First-principles data

- orthorhombic diantimony triselenide, 2D form, thickness of 2 layers: HSE06@PBE VBM depth below vacuum 5.32 eV [observed: Sb2Se3 (orthorhombic, Pbnm setting, Pnma): ionisation energy 5.13 eV ((100) face, XPS valence band edge and secondary electron cut-off)]
- monoclinic SnMg2Br6 (No. 12), 2D form, 1-layer: PBE0@PBE VBM depth below vacuum 7.19 eV
- rhombohedral Zn2SeTe (11-20) surface (No. 160), film thickness 8.3 Å: PBEsol VBM depth below vacuum 5.41 eV
- cubic cesium hexaiodozirconate (111) surface, film thickness 20.0 Å: r2SCAN VBM depth below vacuum 5.86 eV